First-principles data

Within HSE06@PBE, cubic rubidium hexafluorogermanate in #225 is found to have a computed direct gap Eg,dir of 8.654 eV. Within HSEsol, monoclinic Mn6Bi3Se2S in #12 (remark: not the ground state) is found to have a computed band gap of 0.0 eV. orthorhombic BaCa2ZnO4 in #65 was studied in PBEsol, where its E_f equals -2.4 eV/atom. Within SCAN, cubic ZrAuIn in #216 is found to have an E_f of -0.8 eV/atom. foordite tin niobate (-3.6% uniaxial deformation along [100], cell otherwise fixed) was studied in PBEsol, where its strain energy per atom equals 10.16 meV atom⁻¹ and its applied uniaxial stress (σ > 0 for tension) equals -7.149 GPa. Within HSE12, cubic Fr2RbBiF6 in #225 is found to have a B0 of 27 GPa. monoclinic Cs4AuBr2Cl in #10 was studied in PBEsol+SOC, where its computed band gap equals 3.3 eV. orthorhombic BaYZn4 in #71 was studied in PBEsol (remark: without LO-TO splitting), where its ω_max(Γ) equals 170 cm-1. Ca3S2BrCl in Cm was studied in PET-OMat-S (machine-learned potential), where its atomic volume equals 28 Å³ per atom. Within PBEsol+DMFT, trigonal Ta2TiSi3C6 in #156 (shear strain of +3.6% between the [0001] and [11-20] directions) is found to have a maximum dynamically screened moment of a d shell in the paramagnetic state of 0.075 μB, a max. d-shell μ_inst of 1.466 μB and a m*/m_band of 1.021. Within PBEsol, orthorhombic GaAl2P3 in #44 (under biaxial strain of +3% in the (001) plane) is found to have an a of 3.978 Å, a lattice parameter b of 11.93 Å, a unit-cell edge length c of 5.290 Å, a density of 2.865 g/cm^3, an average nearest-neighbour interatomic distance of 2.387 Å and a smallest first-neighbour distance of aluminum of 2.388 Å. Within r2SCAN, monoclinic VAl in #11 is found to have a density of 4.599 g/cm^3, an average nearest-neighbour interatomic distance of 2.556 Å, an a of 2.700 Å, a lattice parameter b of 4.316 Å, a unit-cell edge length c of 4.844 Å and a lattice parameter β (conventional cell) of 94.69 deg. monoclinic ScGaN2 in #10 (under biaxial strain of -2.4% in the (100) plane) was studied in HSE06 (remark: without LO-TO splitting), where its ω_max(Γ) equals 749 cm-1. rhombohedral Pb2Zn3S2Te3 in #160 was studied in r2SCAN, where its density equals 5.703 g/cm^3, its average nearest-neighbour interatomic distance equals 2.582 Å, its a equals 4.227 Å, its unit-cell edge length c equals 59.69 Å and its mean distance between the lead site and the 4 closest atoms equals 3.042 Å. cubic RhAsSe in #198 ((111) biaxial strain, ε∥ = +1.5%, ε⊥ = 0) was studied in PBEsol, where its strain energy per atom equals 8.192 meV atom⁻¹ and its ⟨σ∥⟩ (tension positive) equals 4.874 GPa. rhombohedral BaIr2Cd in #166 was studied in r2SCAN, where its E_f equals -0.1 eV/atom. cubic TiNH in #216 was studied in RPA@r2SCAN, where its E_f equals -0.8 eV/atom. tetragonal ZnIn2SnN4 in #82 was studied in PBEsol, where its G_Hill equals 58.67 GPa, its Young's modulus (Voigt–Reuss–Hill average) equals 154.6 GPa, its C11 equals 185.1 GPa, its C12 equals 122.1 GPa, its C13 equals 119.5 GPa and its C33 equals 181.1 GPa. Within r2SCAN+D3(BJ)-ATM, hexagonal MgScGa in #194 is found to have an atomic volume of 19 Å³ per atom. hexagonal Zr2TiC in #187 was studied in r2SCAN+SOC, where its computed band gap equals 0.0 eV. Within r2SCAN, chalcopyrite InGaP2 is found to have a computed band gap of 1.6 eV. As measured, Ga0.5In0.5P (alloy, F-43m) has a band gap of 1.9 eV (298 K, direct, random alloy (disordered Ga/In)). tetragonal CaCu2GaGe in #107 was studied in SG4, where its E_f equals -0.4 eV/atom. rhombohedral LiAlO2 (lithium aluminium oxide) in #166 was studied in HSE06, where its atomic volume equals 10 Å³ per atom. Experiment gives LiAlO2 (P41212) a volume of 10.52 Å³/atom (diffraction). K2CaPbBr6 in R3 was studied in LC-ωPBE+SOC, where its computed direct gap Eg,dir equals 8.769 eV, its G_Hill equals 7.15 GPa, its Young's modulus (Voigt–Reuss–Hill average) equals 19.21 GPa, its C11 equals 32.23 GPa, its C12 equals 18.71 GPa and its C13 equals 15.95 GPa.